Computed values

Mg2SeTe (I-42d) (-1.5% (100) biaxial strain) was studied in HSE03, where its calculated smallest direct gap equals 3.039 eV.

Sr2Ta2O7 (Cmcm) (+1.12% shear strain between [100] and [001]) was studied in evGW0@r2SCAN, where its calculated smallest direct gap equals 5.036 eV. Measurements on unstrained Sr2Ta2O7 (Cmcm) find a band gap of 4.6 eV.